DFT results

| Compound | Functional | Volume [Å³ per atom] | experiment |
|---|---|---|---|
| zinc aluminate spinel | PBE | 9.8 | volume 9.44 Å³/atom (diffraction) |